Calculated properties

tetragonal AlVO₄ (aluminum orthovanadate) (I-4m2, no. 119) (+1% (100) biaxial strain, out-of-plane dimension fixed) was studied in PBE0, where its calculated lowest direct bandgap equals 2.503 eV.
monoclinic SnGeO₃ (Cm, no. 8) was studied in DFT-PBE, where its mean atomic volume equals 15.1 Å³/atom.
Within PET-OMAD-S (machine-learned potential), monoclinic H₂CdO₂ (uniaxial strain ∥ [100]: -2%) is found to have a mean atomic volume of 9.7 Å³/atom. Experiment gives unstrained H2CdO2 (Cm) a volume of 9.85 Å³/atom (diffraction).
Na2AgCuO4 (Amm2) (+0.5% biaxial strain in the (100) plane) was studied in DFT-PBE, where its cell parameter a equals 5.658 angstrom, its b-axis lattice constant equals 3.756 angstrom, its lattice parameter c equals 11.20 angstrom, its ρ equals 3.927 g cm⁻³, its mean nearest-neighbour distance equals 2.014 angstrom and its minimum distance from Na to its nearest neighbors equals 2.362 angstrom.
Within DFT-PBEsol, rhombohedral BaPbS₂ (R-3m, no. 166) is found to have a mean atomic volume of 28.9 Å³/atom.
Within GFN1-xTB (tight binding), Ga4P2AsSb (R3m) is found to have a VRH shear modulus G of 23.90 GPa, a Hill-averaged Young's modulus of 63.53 GPa, a stiffness matrix element C11 of 94.23 GPa, a stiffness matrix element C12 of 54.48 GPa, a stiffness matrix element C13 of 34.78 GPa and a stiffness matrix element C33 of 120.5 GPa.
Within MACE-MPA-0+D3(BJ) (machine-learned potential), rhombohedral InGaSSe (R3m, no. 160) (remark: without LO-TO splitting) is found to have an ω_max(Γ) of 298 cm-1.
Within DFT-PBE, tetragonal Hf₂ZrSnS₈ (I-42m, no. 121) is found to have a softest optical mode frequency at q = 0 (negative if unstable) of 53.85 cm-1.